First-principles data

As measured, CdS (P63mc) has an electron affinity of 4.8 eV (single crystal, photoemission). When the (110) surface of zinc-blende CdS (F-43m) (10.4 Å film) is calculated with PW91, the EA is 4.41 eV. In experiments on the (110) surface of GaP (F-43m), the electron affinity is 3.45 eV (single crystal, (110) face, cleaved surface, approximate preliminary value, photoemission). When the (110) facet of zinc-blende GaP (9.6 Å film) is calculated with HSE06@PBE, the EA is 4.17 eV. When the (110) facet of chalcopyrite LiInTe$_{2}$ (6.9 Å film) is calculated with GGA-PBE, the EA is 3.82 eV. In the lab, TiO2 (phase not stated) shows an electron affinity of 4.1 eV. We ran HSE06 hybrid DFT on the (10-11) surface of TiO2 (P6222) (7.8 Å film) and found that its EA is 3.88 eV. When the (11-20) surface of TaGe2Sb (R3m) (3.7 Å film) is calculated with r2SCAN meta-GGA, the EA is 4.39 eV. We ran GGA-PBEsol on the (11$\bar{2}$0) facet of rhombohedral ordered Mg$_{0.5}$Zn$_{0.5}$Se (R3m) (8.2 Å film) and found that its EA is 3.73 eV. We ran GGA-PBEsol on the (100) facet of tetragonal ordered Hf$_{0.5}$Ti$_{0.5}$O$_{2}$ (P$\bar{4}$2$_{1}$m) (9.4 Å film) and found that its EA is 4.54 eV. When a two-dimensional (2D) nanosheet of monoclinic MoO$_{2}$Br$_{2}$ (Cc) (1 layer) is calculated with HSE06@PBE, the EA is 5.29 eV.